First-principles data

* pyrite RuS2 (Pa-3): HSE06+D3 calculated energy band gap 1.88 eV [experiment: band gap = 1.3 eV]
* BiAuO2 (P21/m): DFT-HSE06 calculated minimum direct band gap 2.67 eV, calculated E_g (with SOC) 1.74 eV, crystal density 10.18 g/cm^3
* calcium titanium trioxide (CaTiO3) (R-3, rhombohedral): DFT-r2SCAN crystal density 3.73 g/cm^3, formation energy ΔE_cp relative to the most competing phases 49 meV/atom, energy of cohesion 6.46 eV per atom [experiment: CaTiO3 (perovskite, Pnma): density = 4020 kg/m³]
* Bi24HfSb7Se48 (Cm): r2SCAN+rVV10 ΔH_f -0.40 eV per atom
* cubic KSF (Fm-3m, cubic): r2SCAN+rVV10 electron band mass 0.56 m_e
* NbZn2Al (P4/mmm), (110) surface: DFT-r2SCAN work function φ 4.21 eV
* RbBiCdTe3 (Cmcm): DFT-r2SCAN electronic part of the relative permittivity at the r²SCAN level 10.18
* CaNbO3 (Pnma): DFT-r2SCAN (remark: −3.08 eV and −3.33 eV on other faces) r²SCAN adsorption energy of F -3.474 eV
* La2Ni4ZnSb3 (P-4m2, tetragonal): DFT-r2SCAN crystal density 8.10 g/cm^3, formation energy ΔE_cp relative to the most competing phases 18 meV/atom, energy of cohesion 4.27 eV per atom, total density of states (TDOS) at E_F 0.51 per eV per atom
* Sc2TcSi2 (P4/mbm): DFT-r2SCAN ΔH_f -0.82 eV per atom
* HfNi2Al5 (I4/mmm), (001) surface, slab: large: BEEF-vdW, on RPBE's structures E_ads(Cl) from BEEF-vdW -2.18 eV
* CuTi2S4 (R-3m, rhombohedral): DFT-r2SCAN calculated energy band gap 0.00 eV [experiment: CuTi2S4 (Fd-3m): band gap = 0 eV (a metal, no gap)]